Computed values

Li6MgSn2 (space group Pnnm, no. 58)
functional: DFT-r2SCAN
elastic shear modulus: 24 GPa
modulus of elasticity: 58 GPa

La3CI5 (space group P-1)
functional: G0W0 with spin-orbit coupling
calculated energy band gap: 0.72 eV

AlGeTe3 (space group P-31m, no. 162), temperature: 300, mass of: Al, mass: 114.8
functional: Boltzmann equation in r2SCAN+rVV10, with Al's mass set to 114.8
κ_l,avg (300 K, BTE, r2SCAN, mass of one element modified): 2.84 W m-1 K-1
largest eigenvalue of κ_lat (r2SCAN, phonon BTE, T = 300 K, one element's mass altered): 3.81 W m-1 K-1
κ_lat along the lowest-conductivity axis (T = 300 K, BTE, r²SCAN, mass of one atomic species changed): 0.92 W m-1 K-1
lattice thermal conductivity anisotropy κ_max/κ_min at 300 K with one element's mass changed (BTE, r2SCAN): 4.12
κ_lat (avg., isotopically pure, 300 K, r2SCAN-BTE, mass of one element modified): 2.88 W m-1 K-1
mean relative phonon linewidth at 300 K (BTE, r2SCAN, one element's mass changed): 1.87 %

GeO4Sr2 (space group P21/c, no. 14)
functional: r2SCAN's bands fitted to HSE06's (with spin-orbit coupling)
bandgap of the input band structure (HSE06 with SOC): 5.52 eV

Al2SSe (space group P3m1, no. 156)
functional: DFT-HSE06
calculated direct gap E_g^dir: 1.04 eV
calculated fundamental gap including spin–orbit effects: 0.97 eV

Ag2InGaTe4 (space group I-4)
functional: HSEsol
heat of formation: -0.37 eV atom⁻¹

Al2SiTe (space group I-42d, no. 122), (110) slab
functional: r2SCAN+rVV10
IP: 5.14 eV

AsCuGeS (space group Pca21, no. 29)
functional: r2SCAN+rVV10
magnetization M: 0.00 μB/atom

Cs8NaAu6 (space group R-3)
functional: DFT-PBEsol
density: 6.09 g/cm^3
E_hull (compound itself excluded from the hull): 52 meV atom⁻¹
N(E_F): 0.45 per eV per atom

Sc12Co6Al (space group Im-3), (321) surface
functional: DFT-r2SCAN
workfunction: 3.50 eV

BiGdO3 (space group R-3, no. 148)
functional: DFT-HSE06
calculated direct gap E_g^dir: 3.89 eV
calculated fundamental gap including spin–orbit effects: 3.68 eV
observed: BiGdO3 (fluorite-type cubic, Fm-3m): band gap = 2.25 eV (powder, UV-Vis diffuse reflectance)

Sc6ZnTe2 (space group P-62m), (10-10) surface
functional: DFT-r2SCAN
workfunction: 3.46 eV